DFT results

TiLaKO4 (P4/nmm); r2SCAN; computed band gap 2.88 eV [experiment: band gap 4.09 eV (powder)]
Mg2SSe (P4/mmm); LDA (remark: doubtful: it includes the strain energy of another functional's geometry); E_form -1.48 eV per atom
Ca2Sr2SiGe (Pmn21), Sc dopant on a Ca site (Sc_Ca) (next to 1 Ge and 3 Si), substitution level 1/8; PBEsol (remark: doubtful); M_tot per cell 0.396 μ_B; maximum site-projected spin moment 0.061 μ_B
(001)-oriented NaCl-type GaN surface, film thickness 8.5 Å; PET-OMat-S (machine-learned potential); surface energy σ 0.79 J m⁻²
chalcopyrite InAgSe2; revPBE; computed HOMO-LUMO gap 0.000 eV
ordered Sb2S2.5Se0.5 (P1), Pb dopant on a Sb site (Pb_Sb) (site 2 of 4), substitution level 1/12; PBE+D3(BJ); a 3.899 Å; cell parameter along the b axis 6.801 Å; c lattice constant 9.344 Å; average nearest-neighbor distance at the 6-coordinate dopant site 2.928 Å; ΔV/V (per-atom volumes) 0.037 %
CdLi, (111) slab, around 8 angstroms thick, outermost cadmium swapped out for zinc; PBEsol; mean density of states in a window of roughly ±0.2 eV centred on EF 0.476 states/eV per atom
TiSe2, Hf dopant on a Ti site (Hf_Ti) in a sheet, 25% Hf substitution; r2SCAN (remark: doubtful); mean density of states in a window of roughly ±0.4 eV centred on EF 0.148 states/eV per atom
CdZn, (11-20) film, about 9 Å thick, with Ag for the outermost Cd; PBE; mean nearest-neighbour (NN) spacing 2.680 Å; thickness between the outermost atoms 7.034 Å; substituent–host NN distance in the slab 2.757 Å
(110)-oriented chalcopyrite GaCuSe2 surface, film thickness 10.0 Å; HSEsol; computed min. direct gap 1.875 eV [experiment: bulk GaCuSe2 (chalcopyrite, I-42d): band gap 1.67 eV]
InSb; r2SCAN (remark: doubtful: it includes the strain energy of another functional's geometry); E_form -0.24 eV per atom [experiment: formation enthalpy -30.5 kJ/mol (cubic, 298 K)]
(11-20)-oriented GaInNAs surface (P3m1), film thickness 3.8 Å; LDA (remark: doubtful: it includes the strain energy of another functional's geometry); surface energy σ 0.55 J m⁻²
Sn2K2AsSb (P3m1); PBE0@PBE; computed min. direct gap 0.877 eV
3R-WS2 (R3m), sheet, 2 layers; LDA (remark: doubtful); ionization energy 5.44 eV [experiment: WS2 (R3m): ionisation energy 5.74 eV (film, 1 layer)]
(11-20)-oriented TaSi3C2Ge2 surface (P3m1), film thickness 5.1 Å; r2SCAN (remark: doubtful: it includes the strain energy of another functional's geometry); surface energy σ 0.92 J m⁻²
(11-20)-oriented Ga2S3 surface (R-3), film thickness 9.3 Å; HSE06@PBE (remark: doubtful: the cells may differ in a second way, such as a distortion that only some of them made, so their differences needn't come from the stated change); computed band gap 2.00 eV [experiment: bulk Ga2S3 (monoclinic, Cc): band gap 3.05 eV (single crystal, 300 K, thermoreflectance)]
Al3As2Sb (I-4m2); PBEsol; a 4.133 Å; c lattice constant 17.52 Å; crystal density 3.913 g/cm3; mean nearest-neighbour (NN) spacing 2.508 Å; average distance between As and its 4 nearest neighbours 2.486 Å
TaSiC2 (P3m1), neutral vacancy on the Si sublattice (V_Si) (site 2 of 2), biaxially strained by +1.5% in the (0001) plane (ordered-cell indices), supercell of 32 atoms; PBE; average displacement of first-nearest-neighbor atoms away from the defect site 0.335 Å; largest host-atom relaxation distance 0.459 Å
(010)-oriented NbSb2 surface (C2/m), film thickness 7.2 Å; WC; mean density of states in a window of roughly ±0.2 eV centred on EF 0.623 states/eV per atom
Li3AsO4 (Pmn21), Cl dopant on an O site (Cl_O) (site 3 of 3), substitution level 1/16; HSE06@PBE; computed largest gap near EF 3.158 eV; computed HOMO-LUMO gap 1.585 eV; M_tot per cell 1 μ_B; maximum site-projected spin moment 0.218 μ_B
(0001)-oriented hcp Co surface (P63/mmc), film thickness 7.9 Å; LDA; workfunction 4.26 eV [experiment: work function 5.2 eV (single crystal, (0001) face, angle-resolved photoemission)]
(001)-oriented NiCoGeSi surface (P21/m), film thickness 11.7 Å; PBE; workfunction 4.41 eV
wurtzite InAs (P63mc), (11-20) surface, 12.9 Å film; HSE06; computed band gap 1.37 eV [experiment: InAs (wurtzite, P63mc): band gap 0.48 eV (nanostructure, 10 K, polarized photocurrent spectroscopy)]
InGa2Al3P6 (P31m); PBE; crystal density 3.327 g/cm3; mean nearest-neighbour (NN) spacing 2.397 Å; a 6.816 Å; c lattice constant 6.463 Å; average distance between Ga and its 4 nearest neighbours 2.376 Å; average distance between In and its 4 nearest neighbours 2.557 Å